{"formula": "Ge₂SnSSe₂", "sg": "#164", "xc": "AM05", "calculated band gap [eV]": 0.00}
{"formula": "C14H18Br2At2N2", "sg": "P-1", "case": "-1.5% uniaxial strain along [100]", "xc": "PET-MAD-S 1.6 (machine-learned potential)", "volume [Å³/atom]": 13.7}
{"formula": "ZrPtGe₂", "sg": "#129", "case": "at 2 gigapascals", "xc": "MACE-MPA-0 (machine-learned potential)", "volume [Å³/atom]": 17.4}
{"formula": "CsH (cesium hydride)", "sg": "#221", "case": "(111) biaxial strain, ε = +1%", "xc": "vdW-DF-C09", "hole mass (harmonic mean over directions) [m_e]": 0.430, "energy relative to the unstrained cell [meV/atom]": 0.490, "mean in-plane stress, positive in tension [GPa]": 0.289}
{"formula": "YAgO₂", "sg": "#166", "xc": "DFT-PBEsol", "remark": "doubtful", "hole mass (harmonic mean over directions) [m_e]": 0.761}
{"formula": "TiSiO₄ (titanium orthosilicate)", "sg": "#4", "xc": "DFT-r2SCAN", "volume [Å³/atom]": 16.9}
{"formula": "CrSBr (chromium sulfide bromide)", "sg": "#59", "xc": "r2SCAN+rVV10", "net moment [μB/atom]": 1.00, "measured": "saturation moment per atom 0.9167 μB (orthorhombic layered van der Waals, single crystal, in a saturating field, magnetization)"}
{"formula": "Au2CuZn", "sg": "P4/mmm", "xc": "DFT (LDA)", "calculated band gap [eV]": 0.00}
{"formula": "WInO₄", "sg": "#164", "case": "(101̄0) biaxial strain, ε = -2%", "xc": "DFT-r2SCAN", "remark": "doubtful", "hole mass (harmonic mean over directions) [m_e]": 3.075}
{"formula": "RbIBr₂ (rubidium dibromoiodide)", "sg": "#166", "case": "uniaxially strained by +2.4% along [0001]", "xc": "DFT-r2SCAN", "volume [Å³/atom]": 54.6}
{"formula": "Hf₃Al₅", "sg": "#47", "case": "lattice fixed to that of Hf₃Ga₅", "xc": "DFT-HSE06", "calculated band gap [eV]": 0.00}
{"formula": "L10 AuCu", "sg": "P4/mmm", "case": "-3% biaxial strain in the (100) plane", "xc": "optB88-vdW", "calculated band gap [eV]": 0.00}
{"formula": "Mn₂Co₅", "sg": "#166", "xc": "SevenNet-0 (machine-learned potential)", "remark": "without LO-TO splitting", "top optical phonon [cm-1]": 513}
{"formula": "Sc₅S₆", "sg": "#12", "xc": "DFT (LDA)", "density of states within about 0.4 eV of the Fermi level [states/eV per atom]": 0.421}
{"formula": "ErPdSb", "sg": "#216", "xc": "DFT-r2SCAN", "energy of formation [eV/atom]": -1.32}
{"formula": "MoMnAs", "sg": "P4/nmm", "case": "+3% uniaxial strain along [100]", "xc": "EV93", "density of states within about 0.4 eV of the Fermi level [states/eV per atom]": 0.654, "largest spin moment on one atom [μB]": 3.229}
{"formula": "CdSr₂RhO₅", "sg": "#71", "xc": "DFT-r2SCAN", "density of states within about 0.2 eV of the Fermi level [states/eV per atom]": 0.284}
{"formula": "Mo₂ZnC", "sg": "#166", "xc": "DFT-HSE06", "density of states within about 0.2 eV of the Fermi level [states/eV per atom]": 0.506, "mean Fermi velocity [10⁵ m/s]": 5.188}
{"formula": "GeS2", "sg": "P42/nmc", "case": "at 3 GPa", "xc": "r2SCAN+D3(BJ)", "mean electron mass [m_e]": 0.23}
{"formula": "A-type yttrium oxide", "sg": "#164", "case": "uniaxially strained by -1% along [112̄0]", "xc": "HSE06+BSE", "refractive index at 589 nm with excitons": 2.164, "measured": "unstrained Y2O3 (Ia-3): refractive index 1.92 (average index)"}
{"formula": "TiNi₃", "sg": "#59", "xc": "DFT-HSE06", "bulk modulus [GPa]": 208}
{"formula": "TiNbO₄", "sg": "#119", "xc": "EV93", "remark": "doubtful: the cells may be in different spin or electronic states, so their differences needn't come from the stated change", "density of states within about 0.2 eV of the Fermi level [states/eV per atom]": 0.530}
{"formula": "K₂MnS₂", "sg": "#72", "case": "uniaxially strained by -0.75% along [100]", "xc": "DFT-r2SCAN", "net moment [μB/atom]": 1.00}
{"formula": "SrPdIrAl₅", "sg": "#44", "xc": "DFT (LDA)", "density of states within about 0.2 eV of the Fermi level [states/eV per atom]": 0.404}